Computed values

According to DFT (PBEsol), layered LiCrO2 (R-3m) (+0.8% uniaxial strain along [0001]) (remark: not the ground state) has a lowest zone-centre optic mode frequency (negative when imaginary) of 222.0 1/cm.

According to r2SCAN+D3(BJ), PtSe₃TeZr (No. 8) has an E_f of -0.84 eV atom⁻¹.

At the HSE06 hybrid DFT level, Cd₅PRu₆ (No. 71) (lattice fixed to that of Ru₆In₅P) shows a calculated bandgap of 0.00 eV.

According to r2SCAN meta-GGA, Hf2MoSi2 (C2/m) (remark: doubtful: it includes the strain energy of another functional's geometry) has an E_f of -0.66 eV atom⁻¹.

According to HSE06 hybrid DFT, Al₂Fe₆O (No. 225) (↑↑ spin arrangement) has a magnetic moment per atom of 1.98 Bohr magnetons per atom.

According to optB86b-vdW, In₃Pt₂ (No. 164) has a calculated bandgap of 0.00 eV.

According to DFT (PBEsol), Al₅InSb₆ (No. 6) ((001)-plane biaxial strain: -1%) has a hole eff. mass (directional harmonic avg.) of 0.164 m_0, an energy relative to the unstrained structure of 2.065 meV per atom and a mean in-plane stress (negative in compression) of -1.123 GPa.

At the vdW-DF-cx level, CoIrLu₂ (No. 123) (pressure: 5 GPa) shows a mean Fermi speed of 4.331 10⁵ m/s, a spin polarization ratio near the Fermi energy of 27.79 % and a largest local magnetic moment (spin contribution) of 0.430 μ_B.

At the MACE-MPA-0 (machine-learned potential) level, NbO₆Ti₂ (No. 162) shows a bulk modulus B_0 of 195 GPa.

According to r2SCAN0, MgPb5Se6 (R32) has a calculated direct gap E_g,dir of 2.644 eV and a median energy of optical excitations of 4.904 eV.

At the rev-vdW-DF2 level, P₂Se₅ (No. 12) shows a density ρ of 4.704 g/cm³, an average nearest-neighbor distance of 2.395 Å, a lattice parameter along the a axis of 12.79 Å, a b-axis lattice constant of 3.571 Å, a c-axis length of 7.874 Å and a conventional unit-cell parameter β of 116.3 °.

At the HSE06 hybrid DFT level, β-Mn₂O₇V₂ (No. 12) ((001)-plane biaxial strain: -0.8%) shows a cell volume per atom of 12.8 A^3/atom. As measured, unstrained Mn2O7V2 (C2/m) has a volume of 12.85 Å³/atom (diffraction).

At the r2SCAN meta-GGA level, As₂Au₄Sc (No. 136) shows a density of states N(E) averaged over approximately E_F ± 0.4 eV of 0.350 states/eV per atom.

According to SCAN+rVV10, HgLi₂Se₄Si (No. 40) has a calculated bandgap of 1.36 eV.

According to HSE06 hybrid DFT, Ca2Zn2GeSn (P-6m2) has an E_f of -0.52 eV atom⁻¹.

According to HSE06 hybrid DFT, Ni₄Sc₃Zn₂ (No. 12) (lattice fixed to that of Sc₃Pd₄Zn₂) has a density of states N(E) averaged over approximately E_F ± 0.2 eV of 0.456 states/eV per atom.